r2SCAN meta-GGA predicts that LaIrGe3 (space group I4mm) ((001) plane strained biaxially by -1%) has a relative change in the (001) interplanar spacing of 0.836 %.

WC gives MnRhPdSn (space group F-43m) (pressure: 15 GPa) a density of electronic states g(E) within roughly 0.2 eV on either side of the Fermi level of 0.600 states/eV per atom, an average Fermi velocity of 5.001 10⁵ m/s, a spin polarisation in the vicinity of the Fermi level of -22.57 % and a largest atomic spin magnetic moment of 3.671 μB.

In the lab, CdF2 (Fm-3m) shows an electronic permittivity of 2.4 (fluorite) and a refractive index of 1.56 (at 589 nm, 298 K). DFT-LDA gives fluorite CdF2 (space group Fm-3m) a wavenumber of the lowest-lying optical phonon at the Brillouin zone centre (negative if imaginary) of 245.1 1/cm, an average electronic part of the relative permittivity of 2.884, a zero-frequency electronic refractive index (directional average) of 1.698 and a signed birefringence (nε − nω) of 0.000.

rSCAN predicts that TiTaMo6 (space group P4/mmm) has a V/N of 15.9 A^3/atom.

GGA-PBE predicts that BeZnSeTe (space group P3m1) ((0001) plane strained biaxially by +1.5%) has a relative change in the (0001) interplanar spacing of -0.601 %.

r2SCAN meta-GGA predicts that HfTaC2 (space group Cm) ((001) plane strained biaxially by -3%) has a V/N of 11.2 A^3/atom.

DFT-LDA predicts that PbGe3 (space group P-4m2) has a density of electronic states g(E) within roughly 0.2 eV on either side of the Fermi level of 0.120 states/eV per atom.

SCAN gives FeCoZnSi (space group F-43m) a D(EF) of 0.572 states/eV per atom, an average Fermi velocity of 3.427 10⁵ m/s, a spin polarisation in the vicinity of the Fermi level of -60.46 % and a largest atomic spin magnetic moment of 2.745 μB.

rigid-ion Morse (force field) predicts that ordered Zr0.5Ti0.5O2 (space group P2/c) ((010) plane strained biaxially by +1%) has a V/N of 13.0 A^3/atom.

GGA-PBEsol predicts that an isolated sheet of WSeTe (isotropic in-plane strain of +3%) has a calculated bandgap energy of 1.11 eV.

PBE+D3(BJ) predicts that Sn3ZnO4 (space group P4mm) has an a of 3.871 Å, a lattice parameter c of 9.184 Å, a volumetric mass density of 5.859 g/cc and a mean nearest-neighbour (NN) spacing of 2.157 Å.

PET-OMAD-S (machine-learned potential) predicts that ordered Ga0.125Al0.875N (space group P3m1) has a V/N of 10.6 A^3/atom.

GGA-PBEsol predicts that IrPtSi2 (space group P21/m) ((010) plane strained biaxially by +1.5%) has a density of electronic states g(E) within roughly 0.2 eV on either side of the Fermi level of 0.160 states/eV per atom, an energy difference ΔE with respect to the unstrained lattice of 7.600 meV atom⁻¹ and an avg. in-plane stress (+ = tension) of 5.400 GPa.

As measured, unstrained In0.5Ga0.5P (alloy, F-43m) has a highest zone-centre phonon of 372 cm⁻¹ (infrared transmission). GGA-PBEsol gives ordered In0.5Ga0.5P (space group P-4m2) (keeping the InGaAs2 lattice) (remark: without LO-TO splitting) a highest Γ-point phonon frequency of 291 1/cm.

GGA-PBEsol predicts that BaSnGe3O9 (space group P-6c2) (at 4 GPa) has a direction-averaged hole mass mh (harmonic mean) of 4.044 m₀.

GGA-PBEsol gives GaAlNSb (space group Pmm2) a volumetric mass density of 5.295 g/cc, a mean nearest-neighbour (NN) spacing of 2.135 Å, an a of 3.260 Å, a unit-cell parameter b of 3.948 Å, a lattice parameter c of 5.663 Å and an average nearest-neighbor distance at the 4-coordinate N site of 1.999 Å.

SCAN gives Pb3ZrHf2O9 (space group Amm2) a CBM effective mass of 0.34 m₀.

SevenNet-0 (machine-learned potential) predicts that rock salt HfN (ε = -3% along [001], all other strain components zero) (remark: without LO-TO splitting) has a highest Γ-point phonon frequency of 415 1/cm.

GGA-PBEsol gives Cd3SeTe2 (space group Imm2) (pressure: 4 GPa) an a of 4.383 Å, a unit-cell parameter b of 13.14 Å, a lattice parameter c of 6.156 Å, a volumetric mass density of 6.292 g/cc, a mean nearest-neighbour (NN) spacing of 2.625 Å and a minimum distance from Se to its nearest neighbors of 2.571 Å.

GGA-PBEsol predicts that Li2TaNbO6 (space group R-3) (at 8 GPa) has a volume change of -4.787 %.

SCAN gives ZrMoCN (space group P3m1) (+3.38% [11-20]/[1-100] shear strain) a density of electronic states g(E) within roughly 0.2 eV on either side of the Fermi level of 0.711 states/eV per atom and an average Fermi velocity of 3.153 10⁵ m/s.

In the lab, unstrained MoS2 (R3m) shows a volume of 17.73 Å³/atom (diffraction). rev-vdW-DF2 gives 3R-MoS2 (space group R3m) ((0001) plane strained biaxially by -1.5%) a V/N of 17.5 A^3/atom.

HSE06@PBE predicts that Al2InGa3As6 (space group P31m) ((0001) plane strained biaxially by +1.6%) has a calculated bandgap energy of 0.95 eV.

GGA-PBEsol predicts that Cu3PAs (space group P-6m2) (pressure: 8 GPa) has a V/N of 15.7 A^3/atom.